DFT results

According to DFT-r2SCAN, Eu₂BiSb₂ [Immm] (0.5 GPa) has a theoretical bandgap of 0.0 eV. According to DFT-HSE06, AlRuNi₂C [P4/mmm] has a theoretical bandgap of 0.0 eV. At the DFT-HSE06 level, Ag2TiS3 [Cmc21] (on the lattice of Ag2GeS3) shows a theoretical bandgap of 1.5 eV. At the r2SCANh level, RbLaS₂ [P6₃/mmc] shows a theoretical bandgap of 3.6 eV. As measured, RbLaS2 (R-3m) has a band gap of 3.84 eV (doped, band edge in photoluminescence excitation). According to DFT-HSE06, BeP₂ [P2₁/c] (2.5 GPa) has a theoretical bandgap of 1.7 eV. According to DFT-HSE06, MnCr₂Co₃ [C2/m] has a theoretical bandgap of 0.0 eV. At the DFT (LDA) level, LiLuNiSn [F4̄3m] shows a theoretical bandgap of 0.5 eV. According to LAK, Ta₄Re [I4/m] has a theoretical bandgap of 0.0 eV. At the DFT (LDA) level, C₆H₅N₃OS [P2₁] (6 GPa) shows a theoretical bandgap of 2.1 eV. According to PBEsol+DMFT, FeSi [Pm3̄m] (-1.5% [001] uniaxial strain) has a theoretical bandgap of 0.0 eV. Experiment gives unstrained FeSi (cubic, P213) a band gap of 0.06 eV (approximate, below 100 K; gap closes at higher temperature). According to DFT (LDA), Ir₃Au [R3̄m] has a theoretical bandgap of 0.0 eV. According to ωB97X, SnPb₅S₂Se₄ [C2/m] has a theoretical bandgap of 4.5 eV. At the DFT-HSE06 level, BaTa₂Se₂S₄ [Cm] shows a theoretical bandgap of 1.7 eV. According to DFT-HSE06, Li₂PbNb₂O₇ [I4/mmm] has a theoretical bandgap of 2.7 eV. According to OFR2, Ag₂HgSnSTe₃ [Cm] (+1.6% equibiaxial strain in (010)) has a theoretical bandgap of 0.0 eV. According to DFT-HSE06, Sc₂TiN₃ [I4/mmm] has a theoretical bandgap of 0.0 eV. According to DFT (LDA), TiMoSe₂Te₂ [P3m1] (+2.4% equibiaxial strain in (0001)) has a theoretical bandgap of 0.0 eV. At the DFT (LDA) level, CoMn₃ [P4/nmm] shows a theoretical bandgap of 0.0 eV. According to DFT-PBEsol, orthorhombic MnAl₆ (strained +3.6% in shear between [001] and [100]) has a theoretical bandgap of 0.0 eV. When unstrained MnAl6 (Cmcm) is measured, the band gap is 0 eV (metallic, no gap). At the DFT-HSE06 level, AgCa₂GaS₄ [Pmn2₁] shows a theoretical bandgap of 3.1 eV. At the DD-RSH-CAM level, CH₃F [P2₁/c] (2 GPa) (remark: doubtful: the cells may differ in a second way, such as a distortion that only some of them made, so their differences needn't come from the stated change) shows a theoretical bandgap of 12.8 eV. At the GAM level, Zr₃S₂Te₂Se₂ [P1] (ordered P1 structure with 53% unlike-atom pairs) shows a theoretical bandgap of 0.2 eV. At the rSCAN level, Rb₂GeSb₂ [Ibam] (keeping the Rb₂SnSb₂ lattice) shows a theoretical bandgap of 0.7 eV. At the DFT-HSE06 level, HgSnS [P21/m] shows a theoretical bandgap of 0.0 eV.